Computed values

Task: estimate the DFT-r2SCAN result for Ti<sub>3</sub>Ru<sub>4</sub>Ni<sub>2</sub>Al<sub>3</sub> [P-3m1, #164] (P-3m1-ordered, unlike-pair fraction 33%).
Answer: volume per atom 13.5 Å3/atom

Q: What does r²SCAN+rVV10 give for A15 V<sub>3</sub>Co?
A: The volume per atom is 12.2 Å3/atom.

Task: estimate the DFT-PBEsol result for RuZn<sub>7</sub> [Fm-3m, #225] (uniaxial [001] strain of +1%).
Answer: volume per atom 13.6 Å3/atom

Task: estimate the MACE-MPA-0 (machine-learned potential) result for Pb4Sn2STe5 [P3m1].
Answer: volume per atom 33.2 Å3/atom

Task: estimate the PET-MAD-S 1.6 (machine-learned potential) result for Pd<sub>2</sub>Ge [P4/nmm, #129].
Answer: volume per atom 15.5 Å3/atom

Q: What does MACE-MPA-0 (machine-learned potential) give for Sb<sub>4</sub>Te<sub>3</sub> [R-3m, #166]?
A: The volume per atom is 33.1 Å3/atom.

Q: What does TM give for CdMoIr<sub>2</sub> [P4/mmm, #123]?
A: The volume per atom is 15.5 Å3/atom.

Q: What does DFT-r2SCAN give for Ca<sub>3</sub>N<sub>2</sub> [P6<sub>3</sub>/mmc, #194]?
A: The volume per atom is 19.1 Å3/atom.

Q: What does DFT (LDA) give for Ba<sub>2</sub>HfMoO<sub>6</sub> [Fm-3m, #225]?
A: The volume per atom is 13.3 Å3/atom.

Task: estimate the OFR2 result for TiGa7 [Fm-3m].
Answer: volume per atom 16.4 Å3/atom

Q: What does r²SCAN+rVV10 give for C<sub>8</sub>H<sub>6</sub>BrN<sub>3</sub>O<sub>2</sub> [P-1, #2] (-2.4% (001) biaxial strain)?
A: The volume per atom is 10.2 Å3/atom.
In experiments on unstrained C8H6BrN3O2 (P-1), the volume is 11.27 Å³/atom (298 K, diffraction).

Q: What does DFT-PBEsol give for Ag<sub>2</sub>Bi<sub>2</sub>ZrO<sub>4</sub>Se<sub>2</sub> [I4/mmm, #139] (-1.5% (001) biaxial strain)?
A: The volume per atom is 15.9 Å3/atom.